In the lab, AuSe (C2/m) shows a = 8.363 Å (powder X-ray diffraction, on the paper's own axes). At the AM05 level, AuSe in No. 12 shows a cell length a of 8.865 Å, a cell parameter along the b axis of 3.695 Å, a cell length c of 6.307 Å and a β angle of 105.58 deg.